W2Mo2S7Se [P3m1], +2% isotropic strain within the (0001) plane / DFT (PBEsol) (remark: doubtful: the gap is so narrow that the bands may be inverted) / effective mass of electrons: 0.57 m0
orthorhombic GeS / LDA (VWN) / computed band-gap energy: 1.02 eV [measured: band gap = 1.65 eV]
MoCl6 [Im-3m] / r2SCAN+rVV10 / enthalpy of formation: -0.92 eV/atom
HfTiN2 [Pmmn], -2% isotropic strain within the (001) plane / DFT (PBE) / maximum first-shell bond length around nitrogen: 2.272 Å / lattice strain perpendicular to the (001) planes: 1.397 %
Ba2ZrTiO6 [Fm-3m], under uniaxial strain of -3.6% in the [001] direction / DFT (PBE) / computed band-gap energy: 2.27 eV [measured: unstrained Ba2ZrTiO6 (alloy, Pm-3m): band gap = 3.3 eV (diffuse reflectance)]
Ti2TaWCo8 [R3m] / EAM (force field) / elastic modulus C44: 66.93 GPa
K2TaNbO6 [P4/mmm], under +4.5% shear between [110] and [001] / DFT (PBEsol) (remark: doubtful) / effective mass of electrons: 0.40 m0
BeCdZnSe3 [P3m1] / HSE06@PBE / computed band-gap energy: 2.09 eV
TaCo [Pm-3m] / SCAN (remark: not the ground state) / average Fermi velocity: 4.871 10⁵ m/s / spin polarization ratio near the Fermi energy: 28.85 % / maximum local spin moment: 1.608 μB
Mg3ZnO4 [R-3m] / MACE-MPA-0 (machine-learned potential) / Hill-averaged shear modulus G_H: 90.61 GPa / Young's modulus (Voigt–Reuss–Hill average): 227.2 GPa / elastic modulus C11: 298.0 GPa / elastic modulus C12: 88.49 GPa / elastic modulus C13: 74.30 GPa / elastic modulus C33: 313.4 GPa
delafossite CuInO2, -0.5% isotropic strain within the (10-10) plane / DFT (PBEsol) / lattice strain perpendicular to the (10-10) planes: 0.517 %
NiRu2 [Immm] / r2SCAN meta-GGA / electronic density of states near the Fermi level (within about 0.2 eV): 0.926 states/eV per atom / average Fermi velocity: 3.942 10⁵ m/s
Co2Fe2Ni [I4mm] / MEAM (force field) / volume per atom: 11.4 Å³ per atom
SrPbO2 [Pma2] / PW91 / effective mass of electrons: 0.25 m0
La2FeAlO6 [P4/mmm] / WC / magnetic moment: 0.25 μB/atom
Sc5InN6 [C2/m] / DFT-LDA / volume per atom: 11.1 Å³ per atom
cotunnite-type BaH2 / CHGNet 0.3.0+D3(BJ) (machine-learned potential) / volume per atom: 17.8 Å³ per atom [measured: volume = 18.54 Å³/atom (diffraction)]
wurtzite MgS [P6_3mc] / MACE-MPA-0 (machine-learned potential) / volume per atom: 23.2 Å³ per atom [measured: MgS (Fm-3m): volume = 17.61 Å³/atom (diffraction)]
Ti2Nb2Si3Ge [Pmm2] / DFT (PBEsol) / volume per atom: 15.2 Å³ per atom
InGa3O6 [R32] / GFN1-xTB (tight binding) / volume per atom: 11.0 Å³ per atom
Ti3Co3SiGe2 [P-62m], P-62m ordering, 67% unlike pairs / MACE-MPA-0 (machine-learned potential) / volume per atom: 13.5 Å³ per atom
LiRuN [P6_3mc] / TPSS / volume per atom: 12.7 Å³ per atom
Li2IrMoO6 [R-3] / DFT (PBE) / volume per atom: 10.3 Å³ per atom
CaZrCo4Si4 [C2/m] / DFT (PBEsol) / volume per atom: 13.7 Å³ per atom
MoPt2-type VNi2, +2% strain along the [100] axis, no transverse cell relaxation / MEAM (force field) (remark: doubtful: it relaxed to a cell whose proportions differ from the given one's by over 8%; without LO-TO splitting) / highest-frequency Γ mode without LO–TO splitting: 384 cm-1
ScInGa2O6 [R3], (0001) plane strained biaxially by +1.5%, remaining dimensions unchanged / PBE0 / computed band-gap energy: 4.90 eV
YBiCr2O6 [R3] / HSE03 / maximum local spin moment: 2.936 μB
γ-TiAl [P4/mmm], -1.2% isotropic strain within the (100) plane / DFT-LDA / volume per atom: 15.0 Å³ per atom
4H-SiC, initially P63mc, polymorph 1 / rSCAN / volume per atom: 10.3 Å³ per atom [measured: SiC (51-layer polytype, R3m): volume = 10.34 Å³/atom (diffraction)]
HgZn3S2Te2 [P3m1] / PET-MAD-S 1.6 (machine-learned potential) / Hill-averaged shear modulus G_H: 23.19 GPa / Young's modulus (Voigt–Reuss–Hill average): 60.87 GPa / elastic modulus C11: 84.81 GPa / elastic modulus C12: 40.14 GPa / elastic modulus C13: 32.67 GPa / elastic modulus C33: 107.8 GPa
PbSiC2 [P3m1] / DFT (PBEsol) (remark: doubtful) / effective mass of electrons: 0.49 m0
MnP-type FeP [Pnma], under +4.5% shear between [100] and [001] / r2SCAN meta-GGA / magnetic moment: 0.00 μB/atom